[HSE] Ga2Te5 (I4/m): theoretical smallest direct band-gap energy Eg,dir = 1.69 eV, theoretical fundamental gap including spin–orbit effects = 1.55 eV, ρ_calc = 5.64 g/cm³, energy above the lowest-energy combination of other phases = -5 meV atom⁻¹ [lab value: density 5.85 g/cm³ (tetragonal); Ga2Te5 (I4/m): smallest direct gap 1.36 eV (film, optical absorption corrected for scattering)]